Calculated properties

Experimentally, bulk WMoSe4 (alloy, P63/mmc) has a smallest direct gap of 1.6 eV (80 K, reflectance). According to rVV10, a sheet of WMoSe4 in Pmma (2 layers) has a calculated smallest direct gap of 1.282 eV. Measurements on MoTe2 (P63/mmc) find a smallest direct gap of 1.03 eV (room-temperature photoluminescence). According to HSE06@PBE, 3R-MoTe2 in R3m has a calculated smallest direct gap of 1.623 eV. According to HSE06@PBE, MgH₄ZnO₄ in P2/m, No. 10 has a calculated smallest direct gap of 5.195 eV. According to DFT (PBE), NaInF4 in R-3m has a calculated smallest direct gap of 4.155 eV. According to hybrid DFT (HSE06), a (010)-cut slab of YScInN₃ (thickness ≈ 7 Å, indices referred to the ordered cell, Ga substituted for the outermost Y) has a calculated smallest direct gap of 1.352 eV. Measurements on bulk Cd2P3I (Cc) find a band gap of 1.83 eV. At the revPBE level, the (001) surface of Cd₂P₃I in C2/c, No. 15 (11.1 Å thin film) (remark: doubtful: the gap is so narrow that the bands may be crossed or inverted) shows a calculated smallest direct gap of 0.192 eV. At the hybrid DFT (HSE06) level, a two-dimensional crystal of Bi₃SbSeTe₅ in Cm, No. 8 (2-layer) shows a calculated smallest direct gap of 0.807 eV. When bulk SiO2 (P42/mnm) is measured, the optical gap is 8.75 eV (single crystal, 290 K, optical absorption threshold). According to hybrid DFT (HSE06), the (110) surface of orthorhombic tridymite (SiO₂) in C222₁, No. 20 (4.4 Å thin film) has a calculated smallest direct gap of 7.236 eV. At the r²SCAN+rVV10 level, a two-dimensional crystal of AlCl₃ in C2/m, No. 12 (3-layer) shows a calculated smallest direct gap of 5.986 eV. According to hybrid DFT (HSE06), the (010) surface of ordered Sn₀.₅Si₀.₅O₂ in P2₁/c, No. 14 (9.1 Å thin film) has a calculated smallest direct gap of 3.761 eV. According to HSE06@PBE, the (010) surface of NaLiS2 in C2/m (11.4 Å film) has a calculated smallest direct gap of 2.488 eV. At the DFT (PBEsol) level, SrGaSiH in P3m1, No. 156 shows a calculated smallest direct gap of 1.159 eV.